| Crystal | Space group | Case | Functional | Remark | Result | experiment |
|---|---|---|---|---|---|---|
| TiIrSi2 | Pmc21 | neutral Ti vacancy, 32-atom cell | DFT (r2SCAN) | - | average outward displacement of the defect's nearest neighbors -0.106 Å; largest host-atom relaxation distance 0.190 Å | - |
| Ge7 Si5 | P3m1 | P-on-Si substitution (P_Si) (site 5 of 5), 5% P | DFT-PBEsol | doubtful: the moment doesn't fit the electron count, so bands are partly filled on this k-mesh | total spin magnetic moment of the cell 0.604 μB; max. atomic spin moment ms 0.032 μB | - |
| Ca1 Mg7 Si4 | P-43m | Bi-on-Mg substitution (Bi_Mg) (site 1 of 3), 1 in 14 | DFT-PBEsol | - | calculated energy separation between the highest filled and lowest empty states 0.000 eV | - |
| Hf1 N5 Ti2 Zr2 | Cm | B-on-N substitution (B_N) (next to 1 Hf, 1 Ti and 4 Zr), 1 in 15 | DFT-PBEsol | - | energy of substitution 2.8 eV | - |
| Bi2 S1 Sb2 Se3 Te2 | Cm | - | PBE+D3(BJ) | - | volumetric mass density 6.907 g/cm³; mean distance to the closest neighbouring atom 2.878 Å; a-axis lattice constant 19.42 Å; b-axis lattice constant 4.141 Å; cell length c 7.159 Å; β (conventional cell) 97.89 deg | - |
| YPdGe | F-43m | (110) surface, 6.8 Å film | DFT (r2SCAN) | - | calculated energy gap 0.0 eV | - |
| B3 MgSe | - | (110) slab, 4.2 Å film | MACE-MPA-0 (machine-learned potential) | - | E_surf 0.4 J m-2 | - |
| Sn2PbSeTe2 | P3m1 | (11-20) surface, 6.6 Å film | DFT-PBE | - | calculated energy gap 0.4 eV | - |
| CuAlSn2O6 | R3 | Ga substituting for Al, 1 in 4 | DFT-PBE | - | a-axis lattice constant 5.345 Å; cell length c 13.91 Å; avg. dopant–NN distance (6 neighbors) 2.044 Å; per-atom volume change ΔV/V0 1.168 % | - |
| B1 PbTe | - | - | HSE06@PBE | - | calculated max. energy gap near EF 0.988 eV; calculated energy separation between the highest filled and lowest empty states 0.988 eV | band gap = 0.32 eV (rock salt, 300 K) |
| C1 N1 Ta2 | Imm2 | - | r²SCAN+SOC | - | average DOS within approximately ±0.2 eV of the Fermi level 0.501 states/eV per atom | - |
| wurtzite SiC | - | (10-10) slab, 13.4 Å film, hydrogen-capped | r²SCAN+rVV10 | - | ionization potential 5.1 eV | - |
| Fe6 Ge1 Si5 Zr1 | P-6m2 | - | DFT-PBEsol | not the ground state | volumetric mass density 6.665 g/cm³; mean distance to the closest neighbouring atom 2.410 Å; a-axis lattice constant 4.869 Å; cell length c 7.758 Å; mean separation ⟨d⟩ between germanium and its 6 closest neighbors 2.417 Å; mean separation ⟨d⟩ between silicon and its 6 closest neighbors 2.443 Å | - |
| ordered SrSe0.75S0.25 | Pm-3m | - | LAK | - | average electron effective mass 0.42 mₑ | - |
| HfZrO4 | P21/c | (010) surface, 9.7 Å film | DFT (LDA) | doubtful: it includes the strain energy of another functional's geometry | E_surf 1.6 J m-2 | - |
| C3 Ge2 Si4 Sn1 | P3m1 | neutral Ge vacancy defect (v_Ge) (4-fold site), 30-atom cell | revTPSS | - | average DOS within approximately ±0.4 eV of the Fermi level 0.152 states/eV per atom | - |
| Au5Sn | R32 | In substituting for Sn, 1 in 4 | DFT-PBE | doubtful: it includes the strain energy of another functional's geometry | energy of substitution -0.1 eV | - |
| Na1 S2 Y1 | R-3m | (11-20) slab, 4.0 Å film | DFT-PBE | - | ionization potential 5.6 eV | - |
| La2ScAlO6 | Cm | - | DFT-PBEsol | - | volumetric mass density 4.923 g/cm³; mean distance to the closest neighbouring atom 2.021 Å; a-axis lattice constant 13.32 Å; b-axis lattice constant 3.808 Å; cell length c 5.931 Å; β (conventional cell) 91.32 deg | - |
| C2 Mo1 Ti1 | R-3m | (11-20) slab, 9.1 Å film | WC | - | average DOS within approximately ±0.2 eV of the Fermi level 0.432 states/eV per atom | - |
| S1 Sb4 Se2 Te3 | Cm | - | DFT-PBEsol | - | V/N 28 Å³ per atom | - |
| Au1 Ga1 Te2 | R3m | (11-20) slab, 6.7 Å film | DFT-PBEsol | - | E_surf 0.2 J m-2 | - |
| Cd2HfGeO6 | R3 | - | MACE-MPA-0+D3(BJ) (machine-learned potential) | - | G_VRH 83.23 GPa; isotropic Young's modulus in the Voigt–Reuss–Hill (VRH) scheme 214.8 GPa; C11 326.7 GPa; C12 143.8 GPa; C13 108.6 GPa; C33 210.7 GPa | - |
| corundum-type Ti2O3 | R-3c | (10-11) surface, 4.2 Å film | MACE-MPA-0 (machine-learned potential) | - | E_surf 1.2 J m-2 | - |
| Ti1 W2 | Fmmm | (100) slab, 7.8 Å film | PET-MAD-S 1.6 (machine-learned potential) | - | E_surf 3.4 J m-2 | - |
| ZrSSe | P3m1 | sheet, 2 layers | optB88-vdW | doubtful | CBM depth below vacuum 5.3 eV | - |
| HfWC | P3m1 | (11-20) surface, 7.7 Å film | DFT-PBEsol | - | work function Φ 3.6 eV | - |
| M'-YTaO4 | P2/c | (010) surface, 5.4 Å film | HSE06@PBE | - | calculated direct band gap 6.646 eV | bulk YTaO4 (C2/c): optical gap = 5.0 eV (single crystal, absorption edge from Tauc plots of polarized transmittance) |
| Al2 Cu3 | C2/m | - | DFT-PBE | - | V/N 13 Å³ per atom | - |
| CuAl | P4/mmm | (110) surface, 10.3 Å film | DFT (r2SCAN) | - | average DOS within approximately ±0.2 eV of the Fermi level 0.354 states/eV per atom | - |
| B4 Hf1 Nb1 | Immm | - | DFT-PBE | - | average DOS within approximately ±0.4 eV of the Fermi level 0.241 states/eV per atom | - |
| Al3 As2 Sb1 | P3m1 | (11-20) slab, 6.2 Å film | DFT (r2SCAN) | - | CBM depth below vacuum 4.9 eV | - |